## Al2InGaSe4, neutral Se vacancy (next to 2 Al and 1 Ga) in a sheet, 32-atom cell
DFT-PBE results
remark: doubtful
EA: 4.5 eV

## intermetallic LaSn2Pb (P4/mmm)
MACE-MPA-0 (machine-learned potential) results
ΔHf: -0.5 eV/atom

## Ti3MoSi2C6 (C2), neutral C vacancy (site 1 of 3), 36-atom cell, from the pure elements
r2SCAN+SOC results
remark: doubtful: it includes the strain energy of another functional's geometry
formation energy E_f: 1.5 eV

## ZrPtS2Se2 (Pm)
DFT-r2SCAN results
harmonic mean of the directional hole effective masses: 0.700 mₑ

## Ge4STe2Se (Pm)
DFT (LDA) results
remark: doubtful: the cell and its end members may not have kept one structure
ΔH_mix relative to Ge4SSe3 (Pm) and Ge4STe3 (Pm): 30.73 meV per atom

## Cd4SSeTe2 (R3m)
PET-OMat-S (machine-learned potential) results
incompressibility: 40 GPa

## SiGe (P3m1), S substituting for Ge, 1 in 18
DFT-r2SCAN results
lattice parameter along the a axis: 3.919 angstrom
lattice constant c: 6.395 angstrom
average nearest-neighbor distance at the 4-coordinate dopant site: 2.441 angstrom
relative change in volume per atom: -0.163 %

## IrRu3Rh6Ni2Al12 (Fmm2)
DFT-r2SCAN results
mean atomic volume: 13 Å³/atom

## zinc blende cadmium(II) sulfide (F-43m), (110)-oriented surface, film 10.3 angstroms in thickness
PET-OMat-S (machine-learned potential) results
surface energy: 0.4 J m⁻²

## WMoSe2Te2 (Cm), nanosheet, thickness of 2 layers
rev-vdW-DF2 results
average nearest-neighbor distance ⟨dNN⟩: 2.604 angstrom
out-of-plane distance between the outermost atoms: 10.61 angstrom
average spacing between adjacent layers: 6.871 angstrom

## magnesium zinc cadmium oxide Mg2ZnCd2O5 (Cm)
DFT-PBEsol results
ΔHf: -1.8 eV/atom

## trigonal lithium metaniobate
HSE06@PBE results
calculated band gap: 5.5 eV
experiment: band gap = 4.09 eV (UV absorption edge)

## silicon(IV) oxide (SiO2) (Pna2_1), (010)-oriented surface, film 14.1 angstroms in thickness
DFT-PBE results
remark: doubtful: it includes the strain energy of another functional's geometry
surface energy: 1.9 J m⁻²
experiment: SiO2 (amorphous): mean surface energy = 0.259 J/m² (296 K, heat of solution)

## willemite-II trisilicon tetranitride, neutral N(i) center, 28-site supercell
rSCAN results
calculated largest gap near EF: 2.294 eV
calculated highest occupied to lowest unoccupied eigenvalue gap: 0.716 eV
experiment: undoped Si3N4 (c (cubic), Fd-3m): band gap = 4.8 eV

## MoO3-II (P21/m), sheet, 1 layer
HSE06@PBE results
EA: 6.3 eV
experiment: MoO3 (Pnma): electron affinity = 6.4 eV

## cadmium mercury zinc sulfide CdHgZnS3 (Cm), (010)-oriented surface, film 6.1 angstroms in thickness
HSE06@PBE results
calculated band gap: 2.5 eV